Computed values

According to PET-OMat-S (machine-learned potential), CoFePt3Ni3 in P-4m2 has a softest optical mode frequency at q = 0 (negative if unstable) of 85.92 1/cm.
According to revPBE, SnSiO4 in Fmmm has a conduction-band effective mass of 0.55 m_e.
At the r2SCAN level, an isolated sheet of ordered Sn0.5Ge0.5HfO3 (in-plane εxx = εyy = +1.5%) shows a conduction-band effective mass of 1.07 m_e.
At the MACE-MPA-0 (machine-learned potential) level, ordered PbHf0.5Zr0.5O3 in I4mm (remark: without LO-TO splitting) shows a highest phonon wavenumber at q = 0 (without LO–TO splitting) of 767 1/cm.
According to r2SCAN, ordered Ba0.5Sr0.5HfO3 in Pmm2 (under 3 GPa) (remark: doubtful) has a directional harmonic mean hole mass ⟨1/mh*⟩⁻¹ of 1.242 m_e.
At the PW91 level, AlBN2 in P3m1 (under biaxial strain of +4.5% in the (0001) plane, other dimensions fixed) shows an elastic strain energy of 54.86 meV atom⁻¹ and an average in-plane stress (tensile positive) of 21.04 GPa.
According to SevenNet-l3i5 (machine-learned potential), BiRuO3 in R3c has a cell volume per atom of 12.8 Å3/atom.
According to PBEsol, EuGaAl3 in I-4m2 (under biaxial strain of +2% in the (001) plane, other dimensions fixed) has an average nearest-neighbor distance of 2.743 angstrom, a smallest first-neighbour distance of aluminum of 2.539 angstrom and a maximum distance from Al to its first-shell neighbors of 2.640 angstrom.
According to LDA, Ni2SiAl in P4/mmm has a cell volume per atom of 10.8 Å3/atom.
At the PET-OMat-S (machine-learned potential) level, NbSiC2 in P6_3mc shows a bulk modulus B of 184 GPa.
According to PBEsol, TaWN2 in P-6m2 has a formation enthalpy of -0.81 eV/atom.
At the PBE level, MgY4ScRh2 in R-3m shows a formation enthalpy of -0.30 eV/atom.
At the PET-OMAD-S (machine-learned potential) level, ordered Ta0.5Nb0.5Bi in Imm2 shows a bulk modulus B of 118 GPa.
At the PBE level, C15b Be5Au shows a bulk modulus B of 142 GPa.
According to r2SCAN, γ-Li3VO4 (-3% [001] uniaxial strain) has a maximum distance from O to its first-shell neighbors of 1.930 angstrom and a mean strain normal to the load axis of 0.767 %.
According to PBE, SrAu2 in P6/mmm (under biaxial strain of -1.5% in the (0001) plane, other dimensions fixed) has an average nearest-neighbor distance of 2.941 angstrom, a smallest first-neighbour distance of gold of 2.729 angstrom and a maximum distance from Au to its first-shell neighbors of 2.729 angstrom.
At the LDA level, ordered AlAs0.5Sb0.5 in P3m1 shows a cell volume per atom of 25.3 Å3/atom.
At the LDA level, K2SiF6 in Fm-3m (+0.5% equibiaxial strain in (111)) shows a softest optical mode frequency at q = 0 (negative if unstable) of 74.92 1/cm, a mean electronic dielectric constant ε∞ of 2.017, a direction-averaged n(0) of 1.420 and a double refraction (ne − no) of 0.000. Measurements on unstrained K2SiF6 (Fm-3m) find a refractive index of 1.34 (at 589 nm).
According to PBEsol, Fe3Co8Pd in P2/m has a cell volume per atom of 11.0 Å3/atom.
At the PBEsol level, AlGa2P3 in I-4m2 (+3% equibiaxial strain in (001)) (remark: doubtful) shows an εs of 12.5.
At the SevenNet-0 (machine-learned potential) level, fcc Ag shows a bulk modulus B of 91 GPa. In the lab, it shows a bulk modulus of 103.6 GPa (fcc, 298 K).
At the r2SCAN level, NaCu2Br3 in Cmcm shows a formation enthalpy of -0.86 eV/atom.
At the PBE level, BaHg in Pm-3m (+2% equibiaxial strain in (001)) shows an electronic DOS in a window of about ±0.2 eV centered on the Fermi energy of 0.743 states/eV per atom, an average band velocity magnitude at EF of 6.209 10⁵ m/s and an average in-plane stress (tensile positive) of 0.902 GPa.
At the PBE level, Mn5FeSn2 in Amm2 shows a magnetic moment of 1.23 Bohr magnetons per atom.
At the MACE-MPA-0 (machine-learned potential) level, Mg7Hf in Fm-3m shows a formation enthalpy of 0.10 eV/atom.
At the r2SCAN level, ordered Mg0.5Zn0.5Al2O4 in Cm (-0.75% equibiaxial strain in (001)) shows a cell volume per atom of 9.6 Å3/atom.
According to SevenNet-0 (machine-learned potential), Nb3AsP2 in Cm (Cm ordering, 50% unlike pairs) has a cell volume per atom of 16.9 Å3/atom.
According to r2SCAN, CoPtGeSi in P2_1 (remark: doubtful: it includes the strain energy of another functional's geometry) has a formation enthalpy of -0.21 eV/atom.
According to PET-OMAD-S (machine-learned potential), AlIn2N3 in P-3m1 has a formation enthalpy of -0.24 eV/atom.
According to SevenNet-l3i5 (machine-learned potential), L12 TiPt3 in Pm-3m has a bulk modulus B of 236 GPa.
According to PBE+D3, Ge2N2O in Cmc2_1 (+2.4% [001] uniaxial strain) has a conduction-band effective mass of 0.32 m_e.
According to LDA, TiCrN2 in P4/mmm has a magnetic moment of 0.55 Bohr magnetons per atom.